DFT results

PET-OMat-S (machine-learned potential) predicts that Cu₂Al₃ [No. 164] has a volume of 14.9 Å³ per atom.

PET-OMAD-S (machine-learned potential) predicts that MgGeN2 [P3m1] (+1.5% biaxial strain in the (0001) plane) has a volume of 12.3 Å³ per atom.

In experiments on unstrained ZnSe (F-43m), the volume is 22.55 Å³/atom (diffraction). PBEsol predicts that cubic ZnSe (+1.5% biaxial strain in the (001) plane) has a volume of 22.6 Å³ per atom.

PET-OMAD-S (machine-learned potential) predicts that Ta2RuPt [I4/mmm] has a volume of 15.7 Å³ per atom.

PET-OMat-S (machine-learned potential) predicts that YAuGa [No. 194] has a volume of 21.1 Å³ per atom.

Measurements on NaMgAs (P4/nmm) find a volume of 23.26 Å³/atom (diffraction). PET-OMAD-S (machine-learned potential) gives NaMgAs [No. 129] a volume of 22.8 Å³ per atom.

PET-OMAD-S (machine-learned potential) gives RuSi [P63/mmc] a volume of 13.9 Å³ per atom.

Measurements on Li (Fm-3m) find a volume of 21.35 Å³/atom (diffraction). r2SCAN+D4 predicts that Li [Fm-3m] has a volume of 20.9 Å³ per atom.

In experiments on LuNi2 (Fd-3m), the volume is 14.69 Å³/atom (diffraction). r2SCAN predicts that LuNi₂ Laves phase [No. 227] has a volume of 14.3 Å³ per atom.

In experiments on Ta2C (P-3m1), the volume is 13.77 Å³/atom (293 K, diffraction). PBE predicts that α-Ta₂C has a volume of 14.0 Å³ per atom.

PET-OMAD-S (machine-learned potential) gives Ta3TiC4 [I4/mmm] a volume of 10.7 Å³ per atom.

In experiments on CuGaO2 (R-3m) at ambient pressure, the volume is 11.32 Å³/atom (diffraction). PBEsol+D3(BJ) gives delafossite CuGaO₂ (at 10 GPa) a volume of 10.4 Å³ per atom.

LDA gives InGaBP₃ [No. 44] a volume of 18.1 Å³ per atom.

Stillinger-Weber (force field) gives Zn2SSe [P3m1] (-1% biaxial strain in the (0001) plane) a volume of 21.2 Å³ per atom.

LDA predicts that PbGeSeTe [No. 160] has a volume of 26.4 Å³ per atom.

SevenNet-0 (machine-learned potential) gives wurtzite Si₀.₅Ge₀.₅ [No. 186] (-0.8% biaxial strain in the (0001) plane) a volume of 21.8 Å³ per atom.

Experimentally, AlN (P63mc) at ambient pressure has a volume of 10.43 Å³/atom (diffraction). PBEsol predicts that 2H-AlN (at 20 GPa) has a volume of 9.6 Å³ per atom.

Experimentally, HgS (F-43m) at ambient pressure has a volume of 25.05 Å³/atom (diffraction). Stillinger-Weber (force field) predicts that β-HgS [F-43m] (at 3 GPa) has a volume of 24.1 Å³ per atom.

When ZnGeN2 (Pna21) is measured, the volume is 11.40 Å³/atom (diffraction). PBEsol+D3 gives ZnGeN2 [R-3m] a volume of 9.3 Å³ per atom.

CHGNet 0.3.0 (machine-learned potential) predicts that AlB2-type NbB₂ (+2% biaxial strain in the (11-20) plane) has a volume of 9.5 Å³ per atom.

When unstrained CdTe (F-43m) is measured, the volume is 34.01 Å³/atom (diffraction). r2SCAN predicts that zinc-blende CdTe [F-43m] (+1.2% biaxial strain in the (001) plane) has a volume of 35.3 Å³ per atom.

PBEsol gives Ba2BiTaO6 [R-3] a volume of 15.5 Å³ per atom.

PBEsol gives MAX-phase Ta₂GaC a volume of 14.0 Å³ per atom.

In experiments on LaNi2P2 (I4/mmm), the volume is 15.47 Å³/atom (diffraction). r2SCAN predicts that LaNi₂P₂ [No. 139] has a volume of 15.4 Å³ per atom.

PET-OMAD-S (machine-learned potential) gives PtRh [No. 141] a volume of 14.2 Å³ per atom.

PBEsol predicts that zinc-blende AlP [No. 216] has a volume of 20.5 Å³ per atom.

MEAM (force field) gives CsCl-type CoAl (at 10 GPa) a volume of 11.1 Å³ per atom.

PBEsol gives RuCu [No. 187] a volume of 12.6 Å³ per atom.

SCAN gives ordered Ge₀.₂₅Si₀.₇₅ [No. 156] a volume of 20.7 Å³ per atom.

Experimentally, Ir (Fm-3m) has a volume of 14.15 Å³/atom (diffraction). r2SCAN gives fcc Ir [Fm-3m] a volume of 14.3 Å³ per atom.

Experiment gives unstrained PtAl2 (Fm-3m) a volume of 17.20 Å³/atom (diffraction). PBEsol predicts that CaF2-type PtAl₂ (+2.4% biaxial strain in the (110) plane) has a volume of 17.3 Å³ per atom.

When Cd (P63/mmc) is measured, the volume is 21.59 Å³/atom (diffraction). PET-OMat-S (machine-learned potential) predicts that hcp Cd [P63/mmc] has a volume of 22.7 Å³ per atom.